Relaxed structures from a DFT study of Rh on Ti's site in Pb2ZrTiO6 (R3m)

They can include metastable forms and reference structures, such as a clean host or a free molecule. Learned potentials proposed many of the starting structures, and made any amorphous part.

A periodic cell (O36Pb12RhTi5Zr6, charge +2, net moment 3 μB), relaxed in HSE06 with forces of up to 0.27 eV/Å left:
60
Lattice="5.7339 -6.621 -4.7477 -2.867 8.2762 -4.7477 5.7339 6.621 4.7477" pbc="T T T"
O 4.166 2.477 -7.608
Rh 2.865 1.66 -6.372
O 4.197 0.922 -5.358
O 5.695 -1.64 -5.319
O 2.865 3.32 -5.345
O 1.393 5.843 -5.29
O 4.292 5.803 -5.302
O 7.14 5.77 -5.301
Pb 2.928 8.231 -4.77
Pb 5.766 3.308 -4.748
Zr 2.855 4.898 -3.917
Zr 8.576 4.993 -3.858
Zr 5.786 -0.035 -3.842
O 4.164 -0.81 -2.885
O 5.673 1.749 -2.884
O 7.112 4.023 -2.879
O 1.293 4.189 -2.857
O 4.411 4.165 -2.864
O 2.894 6.679 -2.883
O 8.608 6.756 -2.869
O 1.519 9.024 -2.861
O 4.221 9.049 -2.873
O 7.213 -0.897 -2.835
O 7.271 9.07 -2.817
Pb 5.889 -3.332 -2.476
Pb 2.87 1.498 -2.462
Pb 0.194 6.452 -2.482
Pb 5.473 6.518 -2.499
Pb 8.574 1.788 -2.431
Ti 2.888 -1.694 -1.495
Ti 8.614 -1.641 -1.455
Ti 0 3.282 -1.485
Ti 5.715 3.29 -1.482
Ti 2.84 8.297 -1.471
O 2.769 0.012 -0.587
O 1.384 2.491 -0.551
O 7.149 2.482 -0.557
O 10.026 2.482 -0.575
O 5.726 4.971 -0.582
O 1.422 7.455 -0.568
O 4.305 7.46 -0.585
O 7.27 7.531 -0.599
O 2.877 9.922 -0.556
O 4.277 12.432 -0.577
O 8.594 -0.027 -0.527
O 4.279 2.502 -0.55
Pb 0.082 -0.005 -0.136
Pb 2.844 4.85 -0.022
Pb 8.582 4.931 0.02
Pb 5.651 9.909 -0.008
Zr 2.918 1.621 0.876
Zr 8.608 1.627 0.885
Zr 5.638 6.575 0.895
O 7.206 5.764 1.848
O 4.345 10.672 1.847
O 2.786 3.378 1.865
O 8.563 3.422 1.859
O 4.203 5.702 1.908
O 5.755 8.365 1.854
Pb 5.783 3.309 2.317

A periodic cell (O36Pb12RhTi5Zr6, charge +2, net moment 3 μB), relaxed in DD-RSH-CAM with forces of up to 0.19 eV/Å left:
60
Lattice="5.7339 -6.621 -4.7477 -2.867 8.2762 -4.7477 5.7339 6.621 4.7477" pbc="T T T"
O 4.164 2.487 -7.639
Rh 2.878 1.684 -6.418
O 4.176 0.965 -5.392
O 2.862 3.374 -5.352
O 5.693 -1.632 -5.322
O 4.304 5.82 -5.297
O 7.14 5.766 -5.306
O 1.391 5.858 -5.287
Pb 5.784 3.329 -4.719
Pb 2.931 8.216 -4.748
Zr 2.856 4.874 -3.933
Zr 5.806 -0.049 -3.815
Zr 8.577 5.004 -3.848
O 4.16 -0.812 -2.894
O 5.68 1.751 -2.895
O 7.101 4.035 -2.879
O 1.285 4.199 -2.86
O 4.415 4.169 -2.862
O 2.896 6.675 -2.889
O 8.623 6.762 -2.924
O 1.517 9.017 -2.862
O 4.22 9.049 -2.872
O 7.23 -0.898 -2.834
O 7.282 9.081 -2.847
Pb 0.246 6.442 -2.485
Pb 5.417 6.486 -2.491
Pb 5.871 -3.363 -2.437
Pb 2.855 1.51 -2.413
Pb 8.568 1.778 -2.399
Ti 2.893 -1.694 -1.493
Ti -0.007 3.293 -1.486
Ti 5.716 3.29 -1.479
Ti 2.837 8.289 -1.469
Ti 8.618 -1.647 -1.444
O 2.773 0.008 -0.596
O 1.392 2.506 -0.58
O 4.282 2.499 -0.557
O 7.152 2.493 -0.57
O 10.021 2.495 -0.59
O 5.72 4.973 -0.583
O 1.422 7.441 -0.572
O 4.29 7.448 -0.587
O 7.273 7.541 -0.612
O 2.869 9.91 -0.562
O 4.285 12.415 -0.591
O 8.588 -0.022 -0.533
Pb 0.094 -0.018 -0.122
Pb 2.837 4.831 0.005
Pb 5.63 9.92 0.013
Pb 8.576 4.901 0.064
Zr 2.923 1.624 0.882
Zr 8.613 1.618 0.889
Zr 5.613 6.565 0.911
O 7.196 5.753 1.843
O 5.763 8.366 1.835
O 4.349 10.67 1.841
O 2.796 3.374 1.864
O 8.57 3.42 1.852
O 4.195 5.699 1.918
Pb 5.797 3.298 2.348
